Calculated properties

Q: What does PBE+SOC give for PtNiGe2 (platinum nickel germanide) in No. 26 (ε_[010] = -1.2%, uniaxial)?
A: The calculated band gap is 0.0 eV.

Q: What does DFT-LDA give for Zn2AsI in No. 156?
A: The calculated band gap is 0.0 eV.

Q: What does GW (G₀W₀@PBE) give for Si2CGe in I-42d (+2% biaxial strain in the (001) plane)?
A: The calculated band gap is 0.7 eV.

Q: What does HSE06@PBE give for Li2TaNbO6 (lithium tantalum niobium oxide) in No. 146 (under biaxial strain of -1% in the (0001) plane)?
A: The calculated band gap is 5.5 eV.

Q: What does GGA-PBE give for HgCdC2O6 in No. 148 (biaxially strained by +4.5% in the (0001) plane, cell otherwise fixed)?
A: The calculated band gap is 0.9 eV.

Task: estimate the HSE06 hybrid DFT result for FeTaO4 (iron tantalum oxide) in No. 35 (remark: not the ground state).
Answer: calculated band gap 2.8 eV

Q: What does PBEsol+D3(BJ) give for AgCd2CCl in P4/mmm (+0.75% shear strain between [100] and [001])?
A: The calculated band gap is 0.5 eV.

Task: estimate the HSE06@PBE result for Mg8S7Se in No. 156 (ε_[0001] = -0.5%, uniaxial).
Answer: calculated band gap 3.8 eV

Task: estimate the HSE06 hybrid DFT result for Ba2HfZrO6 (barium hafnium zirconium oxide) in No. 123.
Answer: calculated band gap 4.9 eV

Task: estimate the GLLB-SC result for 2H-YCuO2 (3 GPa).
Answer: calculated band gap 4.8 eV
Experimentally, YCuO2 (phase not stated) at ambient pressure has an optical gap of 3.5 eV.

Q: What does HSE06 hybrid DFT give for NaBaTiBiO6 in F-43m?
A: The calculated band gap is 1.9 eV.

Q: What does GGA-PBEsol give for β-GaAlO3 ([010]–[001] shear strain: +5.4%)?
A: The calculated band gap is 3.3 eV.
When GaAlO3 (alloy, R-3c) is measured, the band gap is 6.45 eV (film, XPS energy-loss onset).

Task: estimate the GGA-PBE result for orthorhombic NiSi in No. 62 (under biaxial strain of -2% in the (001) plane).
Answer: calculated band gap 0.0 eV
As measured, unstrained NiSi (Pnma) has a band gap of 0 eV (metallic, no gap).

Q: What does r2SCAN meta-GGA give for MoReS2Te2 in Imm2 (+2.4% biaxial strain in the (001) plane, other dimensions held)?
A: The calculated band gap is 0.0 eV.

Task: estimate the PBE0@PBE result for GeHf5N8 in No. 166.
Answer: calculated band gap 2.4 eV

Task: estimate the GGA-PBE result for Sc3AlN4 in R-3m.
Answer: calculated band gap 0.2 eV

Q: What does HSE06@PBE give for CdI2-type MgI2 in P-3m1?
A: The calculated band gap is 4.4 eV.

Q: What does GGA-PBEsol give for ZnCdW2O6 (zinc cadmium tungsten oxide) in No. 155?
A: The calculated band gap is 0.0 eV.

Q: What does HSE06 hybrid DFT give for RbFeTe2 (rubidium iron telluride) in No. 15 (under biaxial strain of +1.5% in the (100) plane)?
A: The calculated band gap is 1.4 eV.

Q: What does r2SCAN meta-GGA give for KMgScN2 (potassium magnesium scandium nitride) in No. 115 (ε_[001] = +2.4%, uniaxial)?
A: The calculated band gap is 1.8 eV.

Task: estimate the HSE06@PBE result for Mg3Zn5O8 (magnesium zinc oxide) in No. 156 ([11-20]–[0001] shear strain: +3%).
Answer: calculated band gap 3.1 eV

Task: estimate the HSE06@PBE result for ZrP2S6 in No. 43 (biaxially strained by +2.4% in the (100) plane, cell otherwise fixed).
Answer: calculated band gap 3.1 eV

Q: What does PBE0@PBE give for RbCsMg2F6 in P4/mmm?
A: The calculated band gap is 10.0 eV.

Task: estimate the revPBE result for Nb2InC MAX phase.
Answer: calculated band gap 0.0 eV
Measurements on it find a band gap of 0 eV (a metal, no gap).

Q: What does LAK give for SnGeSiS6 in No. 9 (biaxially strained by -3% in the (001) plane, cell otherwise fixed)?
A: The calculated band gap is 2.4 eV.

Task: estimate the PBE+D3(BJ) result for MoW3S8 (molybdenum tungsten sulfide) in No. 44 (ε_[001] = +2.4%, uniaxial).
Answer: calculated band gap 0.8 eV
In the lab, Mo0.25W0.75S2 (alloy, P63/mmc) shows a band gap of 2.27 eV (1 layer, 300 K, scanning tunnelling spectroscopy).

Task: estimate the HSE03 result for Rb2TiF6 (rubidium titanium fluoride) in No. 164.
Answer: calculated band gap 6.6 eV

Q: What does SCAN give for ZrGeSi2O8 in No. 10?
A: The calculated band gap is 1.9 eV.

Task: estimate the HSE06@PBE result for HfGeSi2O8 in No. 6.
Answer: calculated band gap 3.9 eV

Q: What does GGA-PBE give for LiGaO2 (lithium gallium oxide) in No. 141 (keeping the LiInO2 lattice)?
A: The calculated band gap is 1.8 eV.
In experiments on unstrained LiGaO2 (Pna21), the band gap is 5.6 eV (powder, optical band gap).

Task: estimate the GGA-PBEsol result for BaYMn2O5 (barium yttrium manganese oxide) in No. 123 (remark: not the ground state).
Answer: calculated band gap 0.0 eV

Task: estimate the HSE06@PBE result for InGaAl2N4 (indium gallium aluminum nitride) in No. 111 (biaxially strained by +4.5% in the (100) plane, cell otherwise fixed).
Answer: calculated band gap 2.5 eV